First-principles data

1. C49 zirconium disilicide: TPSS reflectivity R(λ = 589 nm) 53.89 %, n(589 nm) 4.471, 589 nm extinction coefficient 2.976, n(193 nm) 1.512, 193 nm extinction coefficient 2.997; vs observed: refractive index = 3.544
2. ZnSc₂GeN₄ (I4̄2m), on the lattice of ZnGa2GeN4: PBEsol average nearest-neighbour interatomic distance 1.884 angstrom, average distance from the Sc site to its 4 nearest neighbors 1.997 angstrom
3. intermetallic MnPt₄Fe₅ (P4/m): SevenNet-0 (machine-learned potential) V/N 12.6 Å³ per atom
4. lanthanum zirconate pyrochlore, +1.2% biaxial strain in the (111) plane: r²SCAN+SOC effective mass of electrons 1.08 m_0
5. sodium gold zirconium telluride NaAu₃ZrTe₄ (P4̄2m), -2.4% biaxial strain in the (100) plane: HSE06 V/N 30.0 Å³ per atom
6. Bi₃SbSe₃ (P2₁/m): PET-OMAD-S (machine-learned potential) V/N 31.6 Å³ per atom
7. C18H16N2O4 (P-1), -2% biaxial strain in the (100) plane: r²SCAN (remark: doubtful) effective mass of electrons 3.72 m_0
8. silver cadmium fluoride AgCdF₃ (Pm3̄m): LDA effective mass of electrons 0.36 m_0
9. intermetallic Cr₃Au₇ (C2/m): HISS (remark: not the ground state) DOS near EF (about ±0.2 eV) 0.246 states/eV per atom, spin polarisation of the electronic states near the Fermi level -1.71 %, max. atomic spin moment ms 4.242 μ_B
10. cinnabar-type HgSe (P3221): LDA (remark: without LO-TO splitting) highest optical phonon frequency at Γ 210 cm⁻¹; vs observed: HgSe (F-43m): highest zone-centre phonon = 132 cm⁻¹ (far-infrared reflectivity)
11. niobium molybdenum chromium nitride NbMo₂CrN₂ (P4mm), +3% biaxial strain in the (001) plane: PBEsol DOS near EF (about ±0.2 eV) 0.455 states/eV per atom, spin polarisation of the electronic states near the Fermi level 5.38 %, max. atomic spin moment ms 2.260 μ_B, magnetocrystalline anisotropy energy (positive for an easy axis) 0.037 meV atom⁻¹, magnetocrystalline anisotropy energy density (positive for an easy axis) 0.484 MJ/m³, atomic orbital magnetic moment (most magnetic element) -0.045 μ_B
12. CaPd₂SiP (I4mm): r²SCAN formation energy per atom -0.91 eV per atom
13. barium osmium phosphide Ba₂OsP₂ (I4/mmm), at 1 GPa: r²SCAN DOS near EF (about ±0.2 eV) 0.456 states/eV per atom, spin polarisation of the electronic states near the Fermi level -41.76 %, max. atomic spin moment ms 0.380 μ_B
14. intermetallic Pd₄AuCuSn₄ (Pm): MS-B86bl calculated band gap 0.00 eV
15. NiCo6Ge (P-6m2), -1.5% biaxial strain in the (0001) plane: HSE06 calculated band gap 0.00 eV
16. intermetallic AuNi₄Cu₄In₃ (P3m1), at 3 GPa: PBEsol calculated band gap 0.00 eV
17. intermetallic YPdAu₄ (F4̄3m): PBEsol lowest zone-centre optic mode frequency (negative when imaginary) 22.67 cm⁻¹
18. intermetallic Nb₅Cd (Cmmm): HSE06 lowest zone-centre optic mode frequency (negative when imaginary) 96.27 cm⁻¹
19. HHgOF (Pmn2₁): SevenNet-0 (machine-learned potential) lowest zone-centre optic mode frequency (negative when imaginary) 39.12 cm⁻¹
20. titanium cobalt sulfide Ti₆CoS₂ (P6̄2m): r²SCAN V/N 14.4 Å³ per atom
21. BeCd2HgS4 (I-42m): r²SCAN E_onset (α = 10 μm⁻¹) 2.822 eV, reflectivity R(λ = 589 nm) 21.90 %, n(589 nm) 2.738, 589 nm extinction coefficient 0.222, n(193 nm) 2.465, 193 nm extinction coefficient 1.636
22. Ti5Au (P4/mmm): BLYP DOS near EF (about ±0.2 eV) 1.218 states/eV per atom
23. intermetallic Sr₂Co₃Ag₄ (Fmmm): MACE-MPA-0 (machine-learned potential) (remark: not the ground state) formation energy per atom 0.11 eV per atom
24. mercury vanadium sulfide HgVS₂ (Pmc2₁), spins alternating (100) planes: r²SCAN+D3(BJ) (remark: doubtful: it includes the strain energy of another functional's geometry) energy relative to the ferromagnetically initialized configuration -2.13 meV per V atom
25. BaYCrNiO₅ (P4mm): HSE06 calculated band gap 0.00 eV
26. B2 PdIn, +3.6% biaxial strain in the (110) plane: HSE06 DOS near EF (about ±0.2 eV) 0.264 states/eV per atom
27. 3R-molybdenum disulfide, +2.25% shear strain between [11-20] and [0001]: GFN1-xTB (tight binding) (remark: doubtful: it relaxed to a cell whose proportions differ from the given one's by over 8%) effective mass of electrons 0.79 m_0; vs observed: MoS2 (P63/mmc): electron mass = 0.85 m_e (approximate, electron-doped surface layer, density of order 1e13 cm-2, ARPES)
28. PTeF₃ (Pmn2₁), at 8 GPa: r²SCAN+D4 calculated band gap 2.31 eV
29. K₂CuC₂O₆ (Fdd2): r²SCAN+D3(BJ) V/N 13.7 Å³ per atom; vs observed: volume = 14.11 Å³/atom (diffraction)
30. Sr₂ZnWO₆ (strontium zinc tungstate) (I4/m): HSE06 calculated smallest direct gap 4.674 eV, median photon energy of the optical transitions 9.641 eV
31. intermetallic Fe₅Ni₆Al (Immm): HSE06 net magnetic moment μ 1.57 μB per atom
32. intermetallic HfTaAg (P4/nmm): HSE06 formation energy per atom -0.04 eV per atom